First-principles data

Calculations on rubidium hydrosulfide (Cmcm) (at the lattice parameters of KHS) with HSE yield an average nearest-neighbour interatomic distance of 1.956 angstrom and an average distance from the Rb site to its 12 nearest neighbors of 3.344 angstrom.
With HSE, we obtain for SnTaV2 (Cmcm) (ε_biax = -0.75% in the (001) plane) a calculated energy band gap of 0.00 eV.
Calculations on Al3AuSc2 (R-3m) with BEEF-vdW yield a cell volume per atom of 18.2 Å³/atom.
With r²SCAN, we obtain for La2Ba2TeS3 (Cm) an average DOS within approximately ±0.4 eV of the Fermi level of 0.449 states/eV per atom, a frequency of the highest optical mode at Γ in the computed cell of 225.2 1/cm and a ΔE_mix vs. R-3m BaLaTe2 and R-3m BaLaS2 of 38.41 meV per atom.
Calculations on AlGa2InP4 (P3m1) with RPA@r2SCAN yield a ΔHf of -0.52 eV atom⁻¹.
With r²SCAN, we obtain for TaNbRu4Rh2 (P4/mmm) a lattice parameter along the a axis of 5.452 angstrom, a cell parameter along the c axis of 3.895 angstrom, a ρ of 12.68 g/cm³ and an average nearest-neighbour interatomic distance of 2.720 angstrom.
Calculations on MnCu2Ga (P4/mmm) with r²SCAN (remark: not the ground state) yield a calculated energy band gap of 0.00 eV.
With r2SCAN+SOC, we obtain for Hf4AuN2S (P-6m2) a ΔHf of -1.44 eV atom⁻¹.
Calculations on Ta2Nb2Pt (Cm) with r²SCAN (remark: without LO-TO splitting) yield a highest Γ-point phonon frequency of 237 1/cm.
With r²SCAN, we obtain for Al2In2PAs3 (P3m1) (ε_biax = -2.4% in the (10-10) plane) a calculated energy band gap of 1.32 eV.
Calculations on Pd2YGe2 (I4/mmm) (-0.5% axial strain in the [100] direction) with HSE yield a cell volume per atom of 18.2 Å³/atom.
Calculations on ZnPdRhCd (F-43m) with GGA-PBEsol yield a C44 of 78.19 GPa, an isotropic Poisson ratio (VRH) of 0.349, a longitudinal sound speed in the polycrystalline material of 4.717 km s⁻¹, an aggregate shear-wave velocity VS of 2.271 km s⁻¹ and a θD^el of 308.9 K.
With r²SCAN, we obtain for CdIrSr2 (Cm) (ε_biax = +1.5% in the (001) plane) a frequency of the lowest Γ-point optical mode (negative values denote imaginary frequencies) of 75.90 1/cm.
Calculations on Pt4VMnHf2 (Cmmm) with PET-OMat-S (machine-learned potential) yield a ΔHf of -0.75 eV atom⁻¹.
Calculations on Ca2RbCl5 (Immm) (+2.4% [010]/[100] shear strain) with r²SCAN yield an E_strain of 0.391 meV per atom and a shear stress of 0.192 GPa.
Calculations on anti-PbCl2-type rubidium telluride with GGA-PBEsol yield a ΔHf of -0.98 eV atom⁻¹.
Calculations on NbPd (P4/nmm) with LDA (remark: without LO-TO splitting) yield a highest Γ-point phonon frequency of 234 1/cm.
Calculations on famatinite Cu3SbS4 (I-42m) (+2% axial strain in the [100] direction) with HSE yield an E_strain of 1.249 meV per atom and a σ (uniaxial, tension positive) of 1.028 GPa.
With LDA, we obtain for PbZn3Se2Te2 (Cm) (on the lattice of CdZn3Se2Te2) a calculated energy band gap of 0.53 eV.
With GGA-PBEsol, we obtain for Cd3S2Te (I-4m2) a frequency of the highest optical mode at Γ in the computed cell of 273.9 1/cm.
Experiment gives unstrained ZnS (F-43m) a volume of 19.84 Å³/atom (diffraction). Calculations on sphalerite (zinc sulfide) (ε_biax = +0.5% in the (111) plane) with MS-PBEl yield a cell volume per atom of 20.3 Å³/atom.
Calculations on Pb5CdS2Se4 (P1) (at the lattice parameters of CdHg5S2Se4) with GGA-PBEsol yield a frequency of the lowest Γ-point optical mode (negative values denote imaginary frequencies) of 20.82 1/cm.
Calculations on CdMg3S3Se (R3m) with PET-OMat-S (machine-learned potential) yield a ΔHf of -1.18 eV atom⁻¹.
Calculations on Ta2FeCoPd4 (Cmmm) with r²SCAN yield a frequency of the lowest Γ-point optical mode (negative values denote imaginary frequencies) of -208.9 1/cm.
Calculations on Pb3CdSe4 (C2/m) (-2.25% biaxial strain in the (010) plane) with r²SCAN (remark: doubtful) yield an average high-frequency dielectric constant of 15.11 and a mean long-wavelength refractive index of 3.887.
Calculations on ordered Ge0.5Si0.5S2 (I-4) with GGA-PBEsol yield a cell volume per atom of 22.6 Å³/atom.
Calculations on Ga2InAl2As5 (Cm) (ε_biax = -1.2% in the (010) plane) with HSE yield a cell volume per atom of 23.5 Å³/atom.
Calculations on Cu4ZrHfSc6 (I4/mmm) with HSE yield a calculated energy band gap of 0.00 eV.
With PET-OMAD-S+D3(BJ) (machine-learned potential), we obtain for Sc2LiNaTe4 (I-4) (at the lattice parameters of NaLiGa2Te4) (remark: without LO-TO splitting) a highest Γ-point phonon frequency of 375 1/cm.
Experiment gives unstrained GeO2 (P42/mnm) an electronic permittivity of 4.1 (in the basal plane). Experiment gives unstrained GeO2 (quartz, P3121) a refractive index of 1.735. Calculations on alpha-quartz GeO2 (P3121) (+0.8% uniaxial strain along [1-100]) with GGA-PBEsol yield a frequency of the lowest Γ-point optical mode (negative values denote imaginary frequencies) of 112.5 1/cm, an average high-frequency dielectric constant of 3.200 and a mean long-wavelength refractive index of 1.789.
Calculations on sodium lutetium sulfide (R-3m) (ε_biax = +3% in the (0001) plane) with AM05 yield an E_strain of 14.12 meV per atom and an avg. in-plane stress (+ = tension) of 3.421 GPa.
With r2SCAN+SOC, we obtain for ditungsten boride (I4/mcm) (+3% axial strain in the [100] direction) an average DOS within approximately ±0.2 eV of the Fermi level of 0.518 states/eV per atom, an E_strain of 14.11 meV per atom and a σ (uniaxial, tension positive) of 12.09 GPa.